Task: estimate the SevenNet-0 (machine-learned potential) result for LiCdBiF₆ (P3).
Answer: ΔHf -2.4 eV/atom

Task: estimate the hybrid DFT (HSE06) result for wurtz-kesterite Ag₂ZnSiS₄ (-3% strain applied along the [001] axis).
Answer: softest optical mode frequency at q = 0 (negative if unstable) 37.70 cm⁻¹

Task: estimate the HSE03 result for Nb₃In (P6₃/mmc).
Answer: volume 19 A^3/atom
Measurements on Nb3In (Pm-3n) find a volume of 18.64 Å³/atom (diffraction).

Task: estimate the HISS+SOC result for Hf₂Al (I4/mmm).
Answer: density of states within about 0.2 eV of the Fermi energy 0.297 states/eV per atom and mean Fermi speed 7.652 10⁵ m/s

Q: What does hybrid DFT (HSE06) give for Cu₂MgSnS₂Se₂ (C2)?
A: The ΔHf is -0.7 eV/atom.

Task: estimate the DFT (PBEsol) result for Sr₂AuSb (P4/mmm).
Answer: ρ(300 K) 47 uOhm cm

Task: estimate the hybrid DFT (HSE06) result for TiNbGe (I4/mmm) (lattice fixed to that of TiVGe).
Answer: softest optical mode frequency at q = 0 (negative if unstable) 134.2 cm⁻¹

Task: estimate the hybrid DFT (HSE06) result for ScY₂Ga₂N₅ (R3m).
Answer: computed lowest direct band-gap energy E_dir 2.466 eV

Q: What does MACE-MPA-0 (machine-learned potential) give for Li₃Mg₂BiO₆ (C2/m)?
A: The ΔHf is -2.1 eV/atom.

Task: estimate the MACE-MPA-0+D3(BJ) (machine-learned potential) result for CaC2N2S2 (C2/c).
Answer: ΔHf -0.6 eV/atom

Task: estimate the DFT (r2SCAN) result for Ta2GaB (R3m) (remark: without LO-TO splitting).
Answer: ω_max(Γ) 705 cm⁻¹

Task: estimate the r2SCAN+D3(BJ) result for 1T-VS2 (P-3m1) (remark: without LO-TO splitting).
Answer: ω_max(Γ) 397 cm⁻¹
Experiment gives it a highest zone-centre phonon of 390 cm⁻¹ (powder, 5 K, far-infrared absorption in a CsI pellet).

Q: What does hybrid DFT (HSE06) give for BaGaAs (P3m1) (lattice fixed to that of BaGaSb)?
A: The computed band gap is 0.7 eV.

Q: What does PET-OMat-S+D3(BJ) (machine-learned potential) give for LuClI₂ (P2₁/m)?
A: The volume is 33 A^3/atom.

Task: estimate the PBEsol+D3(BJ) result for Sn₅Ge₄Si (R3m).
Answer: ΔHf 0.1 eV/atom

Q: What does PET-OMat-S (machine-learned potential) give for Zr₂WMo₃ (R3̄m)?
A: The softest optical mode frequency at q = 0 (negative if unstable) is 145.8 cm⁻¹.